Simulation summary

[DFT (r2SCAN)] Ga3AlSbAs3 [Amm2]: volume = 24.3 Å³ per atom
[DFT (PBEsol)] bct In, -0.8% axial strain in the [110] direction: volume = 25.5 Å³ per atom; vs measured: unstrained In (I4/mmm): volume = 25.49 Å³/atom (diffraction)
[DFT (PBEsol)] KNaC2N2 [C2/c]: volume = 18.7 Å³ per atom
[DFT (PBEsol)] Ta4C2SiGe [P-6m2]: volume = 13.7 Å³ per atom
[PET-OMAD-S (machine-learned potential)] Be3ZnSe4 [P-43m]: volume = 18.2 Å³ per atom
[DFT (r2SCAN)] Pt2Mo-type MoNi2: volume = 12.0 Å³ per atom
[DFT (r2SCAN)] MgCdO2 [R-3m], (0001)-plane biaxial strain: +0.8%: volume = 11.3 Å³ per atom
[DFT (PBEsol)] SiSn [P63mc], (0001)-plane biaxial strain: +2%: volume = 27.7 Å³ per atom
[MACE-MPA-0 (machine-learned potential)] tetragonal BaNi2P4: volume = 18.1 Å³ per atom
[DFT (r2SCAN)] Ca2Zr3O8 [C2/m]: volume = 14.3 Å³ per atom
[BEEF-vdW] SrIrGe2 [R-3m]: volume = 21.8 Å³ per atom
[DFT (LDA)] GaB2NP2 [P3m1]: volume = 11.6 Å³ per atom